DFT (r2SCAN) predicts that YPd₅Ga (No. 123) has a mean atomic volume of 16.8 Å³/atom.
N12 predicts that SnPbSi₂O₈ (No. 10) has a mean atomic volume of 10.2 Å³/atom.
BEEF-vdW predicts that ordered TiGe₀.₅Si₁.₅ (No. 25) has a mean atomic volume of 14.6 Å³/atom.
mBEEF predicts that Pt₃Au₂ (No. 164) (under biaxial strain of +3% in the (112̄0) plane) has a mean atomic volume of 16.1 Å³/atom.
DFT (PBEsol) predicts that IrNiGe₄ (No. 123) has a mean atomic volume of 16.1 Å³/atom.
DFT (PBEsol) predicts that SnGe₂SiO₈ (No. 12) has a mean atomic volume of 9.6 Å³/atom.
DFT (PBEsol) predicts that MnFe₂Ga₃ (No. 65) has a mean atomic volume of 12.5 Å³/atom.
hybrid DFT (HSE06) gives Ag3Tl3Te5Se (Cm) a mean atomic volume of 27.2 Å³/atom.
DFT (PBEsol) predicts that Ba₂AuAs (No. 225) has a mean atomic volume of 30.1 Å³/atom.
DFT (r2SCAN) predicts that Ba₂ScTaO₆ (No. 12) has a mean atomic volume of 14.0 Å³/atom.
r2SCAN+SOC gives lutetium(III) selenide (No. 164) a mean atomic volume of 28.0 Å³/atom.
LAK gives TaAs (R3m) a mean atomic volume of 18.1 Å³/atom.
DFT (PBEsol) gives NbAgCo3Ni (R3m) a mean atomic volume of 12.2 Å³/atom.
PET-OMAD-S (machine-learned potential) gives ordered Ga₀.₆Al₀.₄N (No. 119) (at p = 4 GPa) a mean atomic volume of 10.8 Å³/atom.
MACE-MPA-0 (machine-learned potential) gives Zr4CN3 (P2/m) a mean atomic volume of 12.5 Å³/atom.
PET-MAD-S 1.6 (machine-learned potential) predicts that CaAgZnAl₂ (No. 44) has a mean atomic volume of 19.9 Å³/atom.
PET-OMat-S (machine-learned potential) gives LiAg2NbS4 (P-42m) a mean atomic volume of 27.9 Å³/atom.
vdW-DF3-opt2 gives NbW₂Ir₃ (No. 123) a mean atomic volume of 15.2 Å³/atom.
r2SCAN+D4+SOC gives Ba₄ZnAu (No. 123) a mean atomic volume of 42.4 Å³/atom.
DFT (PBEsol) gives Ti3Co6NiPt2 (C2/m) a mean atomic volume of 12.0 Å³/atom.
r2SCAN+rVV10 predicts that InAlSb2 (P3m1) (-2.25% biaxial strain in the (0001) plane) has a mean atomic volume of 30.8 Å³/atom.
In experiments on InN (P63mc), the volume is 15.39 Å³/atom (diffraction). GFN1-xTB (tight binding) gives zinc-blende indium nitride a mean atomic volume of 17.4 Å³/atom.
PBEsol+D3(BJ) gives NaZnAs (No. 187) a mean atomic volume of 21.1 Å³/atom.
DFT (r2SCAN) predicts that YZr2Al (P4/mmm) has a mean atomic volume of 22.6 Å³/atom.